First-principles data

DFT-HSE06 run on tetragonal TiSiO4 [I-4, No. 82] finished: theoretical min. direct gap = 6.187 eV
N12-SX run on monoclinic SiO2 [P21, No. 4] finished: theoretical min. direct gap = 7.699 eV; vs lab value: SiO2 (P42/mnm): optical gap 8.75 eV (single crystal, 290 K, optical absorption threshold)
DFT-HSE06 run on trigonal Ba3P2O2S6 [P-3m1, No. 164] finished: theoretical min. direct gap = 3.120 eV
DD-r2SCANH run on SrSiO3 [Pm-3m], at 15 GPa finished: theoretical min. direct gap = 7.941 eV
B3PW91 run on monoclinic ordered In0.5Al0.25Ga0.25S [C2, No. 5] finished: theoretical min. direct gap = 1.720 eV
DFT-HSE06 run on hexagonal LaInO3 [P63/mmc, No. 194] finished: theoretical min. direct gap = 3.977 eV
HSE06+D3 run on tetragonal ZrCl4 [I-42m, No. 121], pressurized to 2 GPa finished: theoretical min. direct gap = 5.632 eV
DFT-HSE06 run on rhombohedral InGaZnO4 [R3m, No. 160] finished: theoretical min. direct gap = 3.001 eV; vs lab value: InGaZnO4 (R-3m): band gap 3.5 eV (single crystal)
r2SCAN+D3(BJ) run on hexagonal GaS, -2.25% strain along [0001], no Poisson relaxation finished: theoretical min. direct gap = 2.085 eV; vs lab value: unstrained GaS (P63/mmc): smallest direct gap 2.92 eV (modulated reflectance at room temperature)
LDA+U run on orthorhombic Hf2PbSiO8 [Cmm2, No. 35], fixed Hf2SnSiO8 cell finished: theoretical min. direct gap = 1.646 eV
HISS run on rhombohedral Pb3SnS4 [R-3m, No. 166], (0001) biaxial strain, ε∥ = +2.4%, ε⊥ = 0 finished: theoretical min. direct gap = 0.859 eV, strain energy = 12.17 meV per atom, average in-plane stress (tensile positive) = 2.993 GPa
SCAN+rVV10 run on rhombohedral InGaO3 [R3c, No. 161] finished: theoretical min. direct gap = 2.385 eV; vs lab value: InGaO3 (β-Ga2O3 type, C2/m): band gap 3.3 eV (approximate)
DFT-HSE06 run on CdZn3S3Se [R3m] finished: theoretical min. direct gap = 2.403 eV, orientationally averaged effective hole mass (harmonic average) = 0.383 mₑ
GW (G0W0@r2SCAN) run on TiNBr [R-3m] finished: theoretical min. direct gap = 2.293 eV
TASK run on rhombohedral CsYS2 [R-3m, No. 166], fixed CsLaS2 cell finished: theoretical min. direct gap = 4.172 eV
HSE06+D3 run on trigonal ordered GaTe0.5S0.5 [P-3m1, No. 164], [1-100], [0001] shear strain component = +4.5% finished: theoretical min. direct gap = 1.501 eV, strain energy = 0.907 meV per atom, shear stress = 0.252 GPa
DFT-HSE06 run on rhombohedral HgSnF6 [R-3, No. 148], fixed HgPbF6 cell finished: theoretical min. direct gap = 4.427 eV
DFT-HSE06 run on monoclinic HfZr2O6 [Cm, No. 8] finished: theoretical min. direct gap = 5.675 eV
MGGAC run on tetragonal ordered Cd0.5Hg0.5Te [P-4m2, No. 115], pressurized to 8 GPa finished: theoretical min. direct gap = 1.570 eV
CAM-B3LYP run on CdBe4S2Se3 [Imm2], -3% uniaxial strain along [010] finished: theoretical min. direct gap = 5.801 eV
DSH run on hexagonal MgGeSe2 [P63mc, No. 186], fixed MgGeS2 cell finished: theoretical min. direct gap = 2.716 eV
rVV10 run on trigonal ordered In0.375Ga0.625Se0.625S0.375 [P3m1, No. 156], (0001) plane strained biaxially by +1.5% (remark: doubtful: the gap is so narrow that the bands may be crossed or inverted) finished: theoretical min. direct gap = 0.168 eV
DFT-HSE06 run on triclinic Mg2SiSeS3 [P1, No. 1] finished: theoretical min. direct gap = 3.981 eV
DFT-r2SCAN run on wurtzite Si0.5Ge0.5, (0001) plane strained biaxially by -1.2% finished: theoretical min. direct gap = 1.006 eV